Compound, Space group, System, Method, Volume [Å³/atom], measured
Cr6CdGe, Pm-3, -1.6% biaxial strain in the (001) plane, MACE-MPA-0 (machine-learned potential), 13, -
spinel CdGa2O4, Fd-3m, -, DFT (PBE), 12, -
TaMoCSi, R3m, -, DFT (r2SCAN), 14, -
BaSb2, P21/m, -, DFT (PBEsol), 34, -
fluorite-type PtAl2, -, -, DFT (PBEsol), 17, volume = 17.20 Å³/atom (diffraction)
Ba2RuTaO6, P4/mmm, under biaxial strain of +2% in the (001) plane, DFT (PBEsol), 14, -
MnCoNi6, P4/mmm, uniaxial strain ε = +1.5% along [001], MEAM (force field), 11, -
Cs2AuSbCl6, P4/mmm, -, DFT (PBEsol), 30, -
MoSiC2, P63mc, -, PET-OMat-S (machine-learned potential), 12, -
CaMgF4, Pmn21, -, PET-MAD-S 1.6 (machine-learned potential), 11, -
SrHg, Pm-3m, -, DFT (r2SCAN), 31, volume = 30.16 Å³/atom (diffraction)
ZrO2, Pca21, -, r2SCAN+rVV10, 11, volume = 11.28 Å³/atom (diffraction)
ordered Sn0.5Si0.5C, P-4m2, under biaxial strain of -0.5% in the (100) plane, DFT (PBEsol), 13, -
ordered Cd0.8Hg0.2Se, Cm, -, Stillinger-Weber (force field), 28, -
DyMn12B6, R-3m, -, DFT (PBE), 10, -
WZ AlAs, -, under biaxial strain of +1% in the (0001) plane, DFT (PBE), 24, unstrained AlAs (F-43m): volume = 22.67 Å³/atom (diffraction)
NaTiNBr, R3m, +1.5% biaxial strain in the (0001) plane, AM05, 16, -
ZrTaTi6Si8, Pmm2, pressurized to 12 GPa, DFT (PBEsol), 14, -
CuIn2SnO6, P-6m2, -, DFT (PBEsol), 13, -
ordered RuGe0.25Sn0.75, R3, -, DFT-LDA, 16, -
LiBS2, R3m, -, SevenNet-l3i5 (machine-learned potential), 15, -
ordered Mg0.2Cd0.8Ag, P4/mmm, under biaxial strain of -1% in the (110) plane, DFT (r2SCAN), 18, -
Mg6Zn2BN, P4/mmm, -, PET-OMat-S (machine-learned potential), 17, -
SnGeSi2O8, Pm, pressurized to 2.5 GPa, DFT (PBE), 9, -